First-principles data

We ran HSE06 on dolomite-type SrSn(BO3)2 and found that its calculated band gap is 5.79 eV.

We ran r2SCAN on Ca2Nb2O7 (P2_1/c) and found that its formation energy per atom is -3.09 eV atom⁻¹. In experiments on Ca2Nb2O7 (P21), the formation enthalpy is -3346 kJ/mol (298.15 K).

We ran HSEsol on CaIn2O4 (Pnma) and found that its calculated band gap is 3.65 eV. Experimentally, it has a band gap of 3.2 eV (powder, approximate, RuO2-loaded photocatalyst).

We ran r2SCAN, against HSE06's band edges on N_i in Sc2Se3 (Fddd) and found that its energy of the defect's acceptor level (E_VBM = 0) is 0.20 eV and its depth of the deepest CTL from the closest band edge is 0.20 eV.

When Rh3SnB (Pm-3m) is calculated with r2SCAN, the atomic volume is 13.9 Å³/atom.

We ran GW (G0W0 from HSE06) on β-SnS (Cmcm) (start: HSE06) and found that its calculated band gap is 0.52 eV. In the lab, SnS (orthorhombic (GeS-type, Pnma)) shows a band gap of 1.16 eV (single crystal, 20 K, x-polarised optical absorption).

When the (10-13) PrAgGe surface (P6_3mc) is calculated with r2SCAN, the γ_surf is 1.14 J/m².

When the (112) ZrIrAs surface (Pnma) is calculated with r2SCAN, the work function Φ is 4.22 eV.

When Zn4CrSn3P16O48 (P1) is calculated with r2SCAN, the density ρ is 3.40 g cm⁻³, the decomposition energy (negative if stable) is 69 meV/atom and the cohesion energy is 5.05 eV atom⁻¹.

We ran r2SCAN on NiRh3B3 (Pnma) and found that its magnetic moment per atom is 0.00 μB per atom.

We ran r2SCAN on Zn2Sn2Sb3P (C2) and found that its atomic volume is 29.0 Å³/atom.

When Sc2MgHf (P4/mmm) is calculated with r2SCAN, the atomic volume is 23.4 Å³/atom.

When the (201) Pr2Pd2Ag surface (P4/mbm) is calculated with r2SCAN, the γ_surf is 0.93 J/m².

When Ba3W2O9 (R-3m) is calculated with r2SCAN, the self-trapped hole (STH) binding energy is 0.77 eV, the single-particle level of the hole polaron measured from the VBM is 2.15 eV and the STH level depth on oxygen is 2.15 eV.

When the (10-11) surface of Bi2FeO6 (P321) is calculated with r2SCAN+U+rVV10, the γ_surf is 1.04 J/m².

When neutral v_O in TlSmW2O8 (C2/m) is calculated with r2SCAN (remark: 4f moments left out), the net magnetic moment of the vacancy supercell relative to the pristine supercell is 0.00 μB.

We ran r2SCAN+rVV10 on the (001) surface of KCuSe4 (P212121) and found that its γ_surf is 0.26 J/m².

When MnCu48Sn15 (Fmm2) is calculated with r2SCAN (remark: the magnetic order is undecided), the magnetic moment per atom is 0.07 μB per atom.

We ran r2SCAN on the (11-23) Zr3ON surface (R-3) and found that its work function Φ is 3.65 eV.

When the (11-1) FeAlO4 surface (P2_1/c) is calculated with r2SCAN, the ionization energy is 7.47 eV.

We ran r2SCAN on Fe5Ge (C2/m) and found that its atomic volume is 11.9 Å³/atom.

We ran r2SCAN on the (110) La3Ga surface (Pm-3m) and found that its work function Φ is 2.53 eV.

When RbBa2Bi5 (Cmc2_1) is calculated with r2SCAN+rVV10, the atomic volume is 39.8 Å³/atom.

We ran HSE06 on CsCd2Cl5 (Cmcm) and found that its calculated minimum direct band gap is 4.37 eV.

When the (11-20) ZnGaPS surface (R3m) is calculated with r2SCAN, the ionization energy is 5.88 eV.

When chalcopyrite AgGaSe2 is calculated with r2SCANh, the atomic volume is 24.8 Å³/atom. In the lab, AgGaSe2 (I-42d) shows a volume of 24.42 Å³/atom (diffraction).

When the (001) Zr3OsO surface (Cmcm) is calculated with r2SCAN, the work function Φ is 3.28 eV.

We ran r2SCAN+rVV10 on the (112) Li2BaSb2 surface (I4/mmm) and found that its γ_surf is 0.66 J/m².

When Tl_Hf in Hf3TiO8 (I-42m) is calculated with the study of a defect (r2SCAN, against HSE06's band edges, with one trapped carrier's self-interaction removed), the defect formation energy at mid-gap under the most favorable growth conditions is 1.10 eV.

When K2NiF4-type Ca2SiO4 is calculated with r2SCAN, the atomic volume is 10.6 Å³/atom. In the lab, Ca2SiO4 (P21/c) shows a volume of 12.36 Å³/atom (diffraction).

We ran r2SCAN on neutral v_N in ZnAl2GeN4 (Pmn2_1) (under nitrogen-rich conditions) and found that its E_f is 4.79 eV.

We ran r2SCAN+U on NaGdCu6O8 (Pm-3) and found that its maximum local moment m_max is 6.87 μB, its saturation magnetization is 0.00 T and its ferromagnetic stabilization energy relative to the lowest competing magnetic order is -63 meV per magnetic atom.